Simulation summary

| Formula | Space group | Case | Functional | Remark | Result | expt. |
|---|---|---|---|---|---|---|
| L21 MnNi$_{2}$Al | - | - | r²SCAN | - | density 6.901 g/cm³; mean distance to the nearest neighbour 2.497 Å; lattice constant a 5.767 Å; mean distance from the Ni site to its 8 nearest neighbours 2.497 Å | a = 5.818 Å (powder, X-ray diffraction) |
| ScTiCu$_{2}$ | Pmma | - | GGA-PBEsol | - | calculated band gap 0.00 eV | - |
| FePd$_{2}$Cu | P4/mmm | -1.5% uniaxial strain along [001] | HSE | doubtful: the cells may be in different spin or electronic states, so their differences needn't come from the stated change | density of states within about 0.2 eV of the Fermi level 0.268 states/eV per atom; spin polarisation near the Fermi level -28.56 %; largest spin moment on one atom 3.674 μB; uniaxial stress, positive in tension 2.588 GPa | - |
| Rh$_{3}$IrAl$_{4}$ | P4/mmm | - | optB88-vdW | - | volume 13.8 Å³/atom | - |
| HfZr$_{3}$GeSi | C2 | - | PET-MAD-S 1.6 (machine-learned potential) | - | volume 19.6 Å³/atom | - |
| Ruddlesden-Popper Ba2SnO4 | I4/mmm | - | rigid-ion Morse (force field) | - | volume 16.4 Å³/atom | volume = 16.17 Å³/atom (diffraction) |
| gamma-SrRh$_{2}$As$_{2}$ | - | +2.4% uniaxial strain along [001] | HSE | - | calculated band gap 0.00 eV | - |
| InSbSe2 | R-3m | - | PET-OMat-S (machine-learned potential) | without LO-TO splitting | highest zone-center phonon frequency 144 cm-1 | - |
| NaCaLuF$_{6}$ | P3 | - | TASK | - | calculated band gap 10.39 eV | - |
| HfFeGa$_{5}$ | P4/mmm | -2.4% uniaxial strain along [100] | MS-B86bl | - | density of states within about 0.2 eV of the Fermi level 0.352 states/eV per atom; energy relative to the unstrained cell 4.873 meV/atom; uniaxial stress, positive in tension -4.256 GPa | - |
| Rb$_{3}$K$_{2}$AgBi$_{2}$ | R$\bar{3}$m | - | GGA-PBEsol | - | bulk modulus 14 GPa | - |
| MgCaTe$_{2}$ | P4/mmm | - | r²SCAN | - | mean electron effective mass 0.23 m_e | - |